Experimentally, Cu2CdGeS4 (Pmn21) has a band gap of 2.04 eV (powder, external quantum efficiency edge).
Task: estimate the HSE06 result for wurtzite-stannite Cu2CdGeS4 [Pmn21].
Answer: computed VBM–CBM gap 1.72 eV

Q: What does r²SCAN give for Cd1 In4 P4 S1 [R3m, no. 160]?
A: The net magnetic moment μ is 0.00 μB per atom.

Q: What does r²SCAN give for a (12-32)-oriented surface of Mg3 O6 Ru1 [R-3, no. 148]?
A: The surface energy is 1.05 J/m2.

Q: What does r²SCAN give for the (301) surface of Ta2WB2 [P4/mbm]?
A: The E_vac − EF is 4.33 eV.

Q: What does r²SCAN give for Ge1 Li2 O1 S2 [Cmc21, no. 36]?
A: The bulk modulus K is 38 GPa.

Q: What does an optimally tuned hybrid (PBE-based) give for CaAl2Si2-type BaMg2As2 [P-3m1]?
A: The tuned amount of Fock exchange in the short range is 30.4 % and the spread of the Wannier function used for tuning is 3.49 Å².

Task: estimate the r2SCAN+rVV10 result for Ga15 Ge4 Ru1 Sb8 Te4 [Cm, no. 8].
Answer: volume 27.1 A^3/atom

Q: What does r²SCAN give for a (001)-oriented surface of Cs1 O1 Se2 Ti2 [P4/mmm, no. 123]?
A: The surface energy is 0.28 J/m2.

Task: estimate the r²SCAN result for Ge5 Te6 [C2/m, no. 12].
Answer: modulus of rigidity (G) 17 GPa and Young's modulus E 42 GPa

Task: estimate the r²SCAN result for Ca1 O4 Si1 Sr1 [Pnma, no. 62].
Answer: enthalpy of formation -3.31 eV atom⁻¹

Q: What does DD-RSH-CAM with spin-orbit coupling give for Ca1 F7 Hf1 Tl1 [Cmcm, no. 63]?
A: The computed difference between the lowest direct and fundamental band gaps (E_dir − Eg) in DD-RSH-CAM is 0.05 eV.

Q: What does r2SCAN+rVV10 give for the (010) surface of CuHg2InS4 [Pmn21]?
A: The surface energy is 0.38 J/m2.

Q: What does r²SCAN give for C2 Hf4 Si1 [Cmcm, no. 63]?
A: The minimum plasma frequency over all directions is 2.84 eV, the plasma frequency maximized over polarization directions is 4.26 eV, the plasma frequency for light polarized along a is 4.26 eV, the b-axis plasma frequency is 3.23 eV, the c-axis plasma frequency is 2.84 eV and the vF (rms) is 4.70 10⁵ m/s.

Task: estimate the an optimally tuned hybrid (PBE-based, with a spin-orbit correction) result for Ba5 Nb4 O15 [P-3m1, no. 164].
Answer: min. direct gap minus Eg (optimally tuned hybrid DFT) 0.03 eV

Q: What does PBEsol give for Cu2 Hg1 Sn1 Te4 [I-42m, no. 121]?
A: The net magnetic moment μ is 0.00 μB per atom.

Q: What does r2SCANh give for In7 Pr1 S48 Sc24 [R3, no. 146]?
A: The volume is 21.6 A^3/atom.